Calculated properties

NbSiC2 (P63mc) by DFT (PBEsol) => calculated band gap 0.00 eV
3R-CuAlO2, +0.5% biaxial strain parallel to (0001) by DFT (PBEsol) (remark: doubtful) => average in-plane stress (σxx + σyy)/2 (tensile > 0) 1.984 GPa
TiNb2N3 (P-6m2) by DFT (PBEsol) => cell volume per atom 10.3 Å³/atom
Be2C (beryllium carbide) (Fm-3m) by DFT (PBEsol) => unit-cell parameter a 4.313 Å, ρ_calc 2.486 g/cm³, mean NN distance 1.868 Å; vs experiment: a = 4.34 Å (CaF2 type), density 2.44 g/cm³ (ceramic, true specific gravity)
RhCuAl2 (P4/mmm) by PET-OMat-S (machine-learned potential) (remark: without LO-TO splitting) => ω_max(Γ) 345 cm-1
ordered Cs0.75K0.25I (Pm-3m) by PET-OMAD-S (machine-learned potential) => formation energy from the elements -1.63 eV per atom
CaGaC (calcium gallium carbide) (P4/nmm) by DFT (r2SCAN) => formation energy from the elements 0.25 eV per atom
InB3P4 (I-42m) by DFT (PBEsol) => bulk elastic modulus 128 GPa
rhombohedral YOF (R-3m), at 10 GPa by hybrid DFT (HSE06) => calculated smallest valence-to-conduction band gap at the same k-point 6.857 eV; vs experiment: YOF (R-3m) at ambient pressure: band gap 7.2 eV (powder)
NaCl-type YSe, -1% biaxial strain parallel to (001) by DFT (PBE) => cell volume per atom 23.5 Å³/atom; vs experiment: unstrained YSe (Fm-3m): volume 23.19 Å³/atom (diffraction)
ordered Sn0.25Si0.75 (P-4m2), (001) in-plane biaxial strain of +1.5%, no out-of-plane cell relaxation by GFN1-xTB (tight binding) => strain-induced change in total energy 5.545 meV per atom, average in-plane stress (σxx + σyy)/2 (tensile > 0) 2.406 GPa
2H-SiC (P63mc) by DFT (PBEsol) => lowest zone-center optical phonon frequency (negative if imaginary) 253.4 cm-1, directionally averaged lattice thermal conductivity κL at room temperature 478.4 W/mK, lattice thermal conductivity κ⊥ (normal to c) at room temperature 499.2 W/mK, lattice thermal conductivity in the c direction at room temperature 436.6 W/mK, κl,avg (300 K, no isotope scattering) 542.3 W/mK; vs experiment: SiC (4H, P63mc): thermal conductivity 4.9 W/(cm K) (300 K), thermal conductivity 345 W/(m K) (single crystal, along c, 300 K, semi-insulating); SiC (α, P63mc): thermal conductivity 490 W/(m K) (in the basal plane)